First-principles data

| crystal | space group | system | functional | result | lab value |
|---|---|---|---|---|---|
| Ag2ZnSiS4 | Pc | +3% biaxial strain in the (010) plane, other dimensions held | r²SCAN+D3(BJ)-ATM | calculated electronic band gap 2.04 eV | unstrained Ag2ZnSiS4 (Pc): optical gap 3.28 eV (at an unstated temperature, by diffuse reflectance spectroscopy) |
| Ta$_{10}$NiPt | #12 | - | GGA-PBEsol | cell volume per atom 16.8 A^3/atom | - |
| NiAg$_7$ | #225 | - | r²SCAN | cell parameter a 8.066 angstrom; crystallographic density D$_x$ 10.30 g/cm^3; mean nearest-neighbour (NN) spacing 2.852 angstrom | - |
| Ti$_6$GaSn$_2$ | #189 | - | OFR2 | cell volume per atom 17.8 A^3/atom | - |
| SrZn$_2$As$_2$ | #164 | - | revTPSS | cell volume per atom 22.1 A^3/atom | - |
| Sc$_2$Se$_2$Te | #71 | - | r²SCAN | static dielectric constant 20.8 | - |
| MnPd2PtO6 | Cmmm | +1.5% biaxial strain in the (001) plane, other dimensions held | r²SCAN | density of states within about 0.2 eV of the Fermi energy 0.383 states/eV per atom; spin polarisation in the vicinity of the Fermi level -13.15 %; maximum atom-resolved spin moment 4.144 Bohr magnetons; ΔE vs. the undeformed cell 6.869 meV atom⁻¹; mean biaxial stress (tension positive) 6.355 GPa | - |
| Sn$_2$PbGeSe$_2$Te$_2$ | #6 | -0.8% biaxial strain in the (001) plane | rVV10 | cell volume per atom 30.7 A^3/atom | - |